Computed values

Rb2AgRhCl6 (space group Fm-3m); vdW-DF; theoretical Eg 0.70 eV
In3GaSe4 (space group Cm); vdW-DF3-opt2; theoretical widest DOS gap near the Fermi level EF 0.338 eV; theoretical energy separation between the highest filled and lowest empty states 0.338 eV
Ti₄CoZn₃ (space group P4/mmm, no. 123); PET-OMat-S (machine-learned potential); bulk modulus B 120 GPa
Ga₄SeS₃ (space group C2/m, no. 12); r2SCAN+D3(BJ)-ATM; CBM effective mass 0.24 m₀
MgZrSb, slab cut parallel to the (001) plane, slab thickness of about 7 Å, indexed in the ordered cell, Mg atoms nearest the surface replaced with Lu; WC; density of electronic states g(E) within roughly 0.2 eV on either side of the Fermi level 0.983 states/eV per atom
Ca2VIr3 (space group P63/mmc), neutral V vacancy, 36-atom cell; r2SCAN; density of electronic states g(E) within roughly 0.4 eV on either side of the Fermi level 0.678 states/eV per atom
Sn₂Se₃ (space group R-3m, no. 166); r2SCAN (remark: doubtful: it includes the strain energy of another functional's geometry); formation enthalpy -0.40 eV per atom
SrIr₂P₂ (space group P3₂, no. 145); HSE06; theoretical widest DOS gap near the Fermi level EF 0.673 eV; theoretical energy separation between the highest filled and lowest empty states 0.673 eV
CaHF (space group F-43m); r2SCAN0; theoretical Eg 7.16 eV
MoMn₂B₄ (space group Immm, no. 71), neutral B-on-Mn antisite (BMn), 35-atom supercell, elemental reference states; r2SCAN; E_f 3.50 eV
Cd₃STe₂ (space group P3m1, no. 156), neutral vacancy on the Cd sublattice (VCd) (site 6 of 6), 48-site supercell; r2SCAN; theoretical widest DOS gap near the Fermi level EF 0.833 eV; theoretical energy separation between the highest filled and lowest empty states 0.000 eV
LaNbPO (space group P4/nmm), S substituting for O, 1 in 8; PBEsol; density of electronic states g(E) within roughly 0.4 eV on either side of the Fermi level 0.381 states/eV per atom
BN (space group P-6m2), Au substituting for B (site 1 of 2), 5.56% Au; HSE06; theoretical widest DOS gap near the Fermi level EF 1.891 eV; theoretical energy separation between the highest filled and lowest empty states 1.721 eV; total spin moment ms of the cell 1.994 μB; largest local spin magnetic moment μ_spin 0.395 μB [experimental value: undoped BN (P-6m2): optical gap = 6.04 eV (deep-UV cryogenic micro-photoluminescence of the exciton)]
SnGeSSe₃ (space group P3m1, no. 156), neutral vacancy on the Se sublattice (VSe) (site 1 of 6), 36-site supercell; B3PW91 (remark: doubtful); theoretical widest DOS gap near the Fermi level EF 1.025 eV; theoretical energy separation between the highest filled and lowest empty states 1.025 eV
Fe₁₃Co₃ (space group P4/mmm, no. 123), neutral vacancy on the Fe sublattice (VFe) (site 1 of 4), 32-atom cell, Fe-rich growth conditions; BEEF-vdW (remark: doubtful: it includes the strain energy of another functional's geometry); E_f 2.05 eV
Hf₃O (space group P6₃22, no. 182); LDA; density of electronic states g(E) within roughly 0.4 eV on either side of the Fermi level 0.580 states/eV per atom
Ba₃SSe₂ (space group P-3m1, no. 164), neutral S-on-Se antisite (SSe), 24-site supercell; CAM-B3LYP; theoretical widest DOS gap near the Fermi level EF 5.817 eV; theoretical energy separation between the highest filled and lowest empty states 5.817 eV
Cu3Au-type VIr₃, Mg on the vanadium site (Mg(V)), site fraction 1/8; r2SCAN; density of electronic states g(E) within roughly 0.4 eV on either side of the Fermi level 0.577 states/eV per atom
BeHgS₂ (space group P-4m2, no. 115), Al on the Hg site (AlHg), site fraction 1/8; r2SCAN; substitution energy E_sub -0.96 eV
NbMo₄Cr (101) (space group P4/mmm, no. 123), 11.8 Å thick layer; r2SCAN; mean nearest-neighbour (NN) spacing 2.598 Å; distance between the top and bottom atomic planes of the slab 10.53 Å; closest atom–atom distance 2.390 Å
SrCa2N2 (space group P-3m1), (11-20) surface, 11.8 Å film; PBEsol+D3; ionization potential (IP) 1.95 eV
Mn₂AlB₂ MAB phase, P on the B site (PB), site fraction 1/10; PBEsol+DMFT; highest long-lived on-site d-electron moment in the paramagnetic (PM) phase 1.096 μB; highest instantaneous on-site magnetic moment of the d electrons 2.157 μB
Ti₃Ni₄ (space group R-3, no. 148), Pb on the Ti site (PbTi), site fraction 1/12; HSE06 (remark: doubtful: the cells may differ in a second way, such as a distortion that only some of them made, so their differences needn't come from the stated change); density of electronic states g(E) within roughly 0.4 eV on either side of the Fermi level 0.448 states/eV per atom
ZrTiCu (space group P4/nmm); r2SCAN; average volume per atom 17.1 Å^3/atom